Calculated properties

Mg2Zn3O5 (Imm2), -1% biaxial strain in the (001) plane by r²SCAN → d_max from Mg to its first coordination shell 1.966 Å, out-of-plane strain ε⊥ for the (001) orientation 1.469 %
GaAlO₃ (R3c), biaxial ε∥ = -3%, (0001) plane by HSE06@PBE → calculated direct gap Eg,dir 5.775 eV [expt.: GaAlO3 (alloy, R-3c): band gap 6.45 eV (film, XPS energy-loss onset)]
GaAlNP (P3m1), uniaxial strain ∥ [0001]: +3%, transverse dimensions constant by PET-OMat-S (machine-learned potential) (remark: without LO-TO splitting) → highest phonon wavenumber at q = 0 (without LO–TO splitting) 496 cm-1
MgCd₃Zn₃Se₇ (R3m) by PET-OMat-S (machine-learned potential) → average volume per atom 26.7 Å³/atom